{"formula": "CsCl-type ZnAg", "case": "neutral missing Ag atom (V_Ag), Ag-rich environment, 32 atoms per supercell", "xc": "PET-OMAD-S (machine-learned potential)", "formation energy [eV]": 0.72}
{"formula": "Co2AgCu4", "sg": "C2/m, No. 12", "case": "(100) surface, 15.8 Å thick film", "xc": "r2SCAN", "density of states within about 0.2 eV of the Fermi energy [states/eV per atom]": 0.546, "spin polarisation in the vicinity of the Fermi level [%]": -49.15, "maximum local spin moment [μB]": 2.006}
{"formula": "Ag3As", "sg": "P63/mmc", "case": "neutral Ag interstitial, 24-atom cell", "xc": "PBE", "density of states within about 0.4 eV of the Fermi energy [states/eV per atom]": 0.276}
{"formula": "In2Te5", "sg": "Cmc2_1, No. 36", "case": "freestanding sheet, 1L", "xc": "HSE06@PBE", "valence band maximum below the vacuum level [eV]": 5.34}
{"formula": "AlGaAsSb", "sg": "Pm, No. 6", "xc": "LDA", "mixing energy relative to Ga2AsSb and Al2AsSb in the P3m1 structure [meV/atom]": 3.813}
{"formula": "RbGeCl3", "sg": "P2_1/m, No. 11", "case": "(100) surface, 10.9 Å thick film", "xc": "HSE06@PBE", "valence band maximum below the vacuum level [eV]": 6.54}
{"formula": "delafossite AgInO2", "sg": "R-3m", "case": "(11-20) surface, 4.9 Å film", "xc": "PBEsol", "conduction band minimum below the vacuum level [eV]": 4.49}
{"formula": "GaAlNP", "sg": "R3m, No. 160", "case": "(11-20) surface, 5.3 Å thick film", "xc": "PBEsol", "remark": "doubtful: it includes the strain energy of another functional's geometry", "surface energy [J/m^2]": 0.90}
{"formula": "AlIn5As6", "sg": "Cm, No. 8", "case": "(010) surface, 6.4 Å thick film", "xc": "PBE", "valence band maximum below the vacuum level [eV]": 4.90}
{"formula": "CdTiCl6", "case": "Hf substitutional on Ti (Hf_Ti) in a sheet, 1/4 substitution", "xc": "PBE", "ΔE_sub [eV]": -1.50}
{"formula": "Fe3Co2Ni", "sg": "P-3m1", "case": "(11-20) surface, 6.0 Å film", "xc": "MEAM (force field)", "surface energy [J/m^2]": 2.23}
{"formula": "ZrTiO4", "sg": "P21", "case": "(100) surface, 9.9 Å film", "xc": "PBE+U", "computed E_g (direct) [eV]": 2.575, "expt.": "bulk ZrTiO4 (alloy, Pbcn): band gap 3.65 eV (diffuse reflectance at room temperature)"}
{"formula": "SnSi2", "sg": "I4/mmm, No. 139", "case": "(100) surface, 6.7 Å thick film", "xc": "PBEsol", "computed E_gap [eV]": 0.00}
{"formula": "Sr2CuO3", "sg": "Immm, No. 71", "case": "Y substitutional on Sr (Y_Sr), x_Y = 25%", "xc": "PBE", "remark": "doubtful", "density of states within about 0.4 eV of the Fermi energy [states/eV per atom]": 0.249}
{"formula": "ilmenite-type MgSnO3", "xc": "r2SCAN", "volume per atom [Å3/atom]": 11.3}
{"formula": "argutite (GeO2)", "case": "(001) surface, 8.7 Å thick film", "xc": "PBE", "average nearest-neighbor distance ⟨d_NN⟩ [angstrom]": 1.845, "slab thickness between the outermost nuclei [angstrom]": 7.657, "shortest interatomic distance [angstrom]": 1.816}